Computed values

Experimentally, ZnSnP2 (I-42d) has a band gap of 1.66 eV (chalcopyrite, at Γ). Calculations on chalcopyrite zinc tin diphosphide with WC yield a calculated E_gap of 0.78 eV.
Measurements on CaSnS3 (orthorhombic, Pnma) find a band gap of 1.72 eV (film). With HSE06@PBE, we obtain for CaSnS₃ in R3m a calculated E_gap of 0.77 eV.
Experiment gives unstrained AgCl (Fm-3m) a band gap of 3.29 eV (indirect). Calculations on rock-salt silver monochloride in Fm3̄m (+1.5% shear deformation between [001] and [110]) with GFN1-xTB (tight binding) yield a calculated E_gap of 1.86 eV.
Experiment gives Ga2SeTe2 (defect zincblende with ordered vacancy planes, F-43m) a band gap of 1.22 eV (optical transmission and reflectance). With rev-vdW-DF2, we obtain for Ga₂SeTe₂ in R3̄m a calculated E_gap of 0.00 eV.
Experiment gives unstrained Rh2O3 (I, R-3c) a band gap of 1.4 eV. With HSE06@PBE, we obtain for corundum-type dirhodium trioxide (+1.6% equibiaxial strain in (0001)) a calculated E_gap of 1.81 eV.
With PBE0@PBE, we obtain for In₈SeS₇ in P3m1 (under 0.5 GPa) a calculated E_gap of 2.09 eV.
As measured, Al0.5In0.5N (alloy, wurtzite, P63mc) has an optical gap of 2.56 eV (film, sputtered on sapphire, degenerate n-type 10^20-10^21 cm-3, Burstein-Moss shifted). Calculations on InAlN₂ in Cm (at the lattice parameters of GaAlN₂) with SCAN yield a calculated E_gap of 2.30 eV.
With PBE, we obtain for LaGdV₂O₈ in I4̄m2 a calculated E_gap of 2.97 eV.
Calculations on Ga₂BAs₃ in P3m1 (under 1 GPa) with r2SCAN yield a calculated E_gap of 0.35 eV.
With r2SCAN+rVV10, we obtain for Sn₄Si₄C₅Ge₃ in Pm a calculated E_gap of 0.00 eV.
With PBE+D3(BJ), we obtain for La₂S₂Se in P3̄m1 a calculated E_gap of 1.76 eV.
With PBEsol, we obtain for CoPt₂Ni₂Si₄ in P3m1 (uniaxial strain ∥ [0001]: -0.5%) a calculated E_gap of 0.00 eV.
Calculations on an ultrathin sheet of CaSn₃O₄ with r2SCAN yield a calculated E_gap of 2.22 eV.
Experimentally, ScPO4 (I41/amd) has an optical gap of 7.5 eV (powder, exciton peak in VUV luminescence excitation spectrum). Calculations on xenotime-type scandium(III) phosphate with HSE06 yield a calculated E_gap of 6.72 eV.
Calculations on PbGe₃Si₂N₈ in Pm (uniaxial strain ∥ [010]: -1.2%) with PBE0@PBE yield a calculated E_gap of 3.03 eV.
Calculations on Ni₄GeSn in P6̄m2 with r2SCAN yield a calculated E_gap of 0.00 eV.